Crystal  Symmetry  Case  expt.  Functional  Minimum direct G0W0 band gap (r2SCAN starting point) [eV]  Eg,dir − Eg (G0W0 on r2SCAN) [eV]
CaZnSi2O6 clinopyroxene  -  -  -  G0W0@r2SCAN  7.57  0.22
MgIn2Se4 (magnesium indium selenide)  I-4  -  -  G0W0@r2SCAN  2.76  0.00
CaLa2S4  Pbam  start: r²SCAN  CaLa2S4 (Th3P4 type, I-43d): band gap 2.7 eV (powder)  G0W0@r2SCAN  2.65  0.00
NaGaTe2 (sodium gallium telluride)  I4/mcm  start: r²SCAN  -  G0W0@r2SCAN  1.45  0.19
coesite (SiO2)  C2/c  -  SiO2 (P42/mnm): optical gap 8.75 eV (single crystal, 290 K, optical absorption threshold)  G0W0@r2SCAN  9.75  0.21
Ca2 H4 Sr1 Te1  P4/mmm  start: r²SCAN  -  G0W0@r2SCAN  3.10  1.24
MgGeO3 ilmenite  -  start: r²SCAN  MgGeO3 (Pbca): optical gap 5.68 eV (polycrystal, 295 K, diffuse reflectance)  G0W0@r2SCAN  7.11  0.13
Cs2ScInBr6 (cesium scandium indium bromide)  Fm-3m  start: r²SCAN  -  G0W0@r2SCAN  4.14  0.00
TlLuF6  P-6  start: r²SCAN  -  G0W0@r2SCAN  6.62  0.05
PbTiGeO5  Fmmm  start: r²SCAN  -  G0W0@r2SCAN  4.87  0.09
Ba3Sc4O9 (barium scandium oxide)  R-3m  start: r²SCAN  -  G0W0@r2SCAN  5.65  0.30
O5 S1 Si1  I212121  -  -  G0W0@r2SCAN  9.88  0.08
β-Li3PO4  Pmn21  -  Li3PO4 (Pnma): optical gap 8.37 eV (single crystal, 78 K, optical absorption edge at K = 100 cm-1)  G0W0@r2SCAN  10.03  0.13
As2 Mg1 Si1  P-42c  -  As2 Mg1 Si1 (I-42d): band gap 1.83 eV  G0W0@r2SCAN  1.41  0.11
La1 O1 Se2 Y1  P21/m  start: r²SCAN  -  G0W0@r2SCAN  3.45  0.00
P2 Se6 Sn1  R3  -  -  G0W0@r2SCAN  1.75  0.23
Be1 Li1 O4 P1  Pna21  -  -  G0W0@r2SCAN  10.36  0.06
Ag1 Co1 P2 Se6  P-31c  start: r²SCAN  -  G0W0@r2SCAN  0.99  0.00
Ba1 Be1 O4 Si1  P63  start: r²SCAN  -  G0W0@r2SCAN  7.60  0.13
stannite Ag2CdGeSe4  I-42m  -  -  G0W0@r2SCAN  0.74  0.00
BaP2N4  P6322  start: r²SCAN  -  G0W0@r2SCAN  4.77  0.19
AlOCl  Pmmn  start: r²SCAN  -  G0W0@r2SCAN  9.29  0.13
B1 O4 P1  Pc  -  -  G0W0@r2SCAN  11.17  0.24
Cl1 H1 Sr1  P4/nmm  -  -  G0W0@r2SCAN  6.41  0.00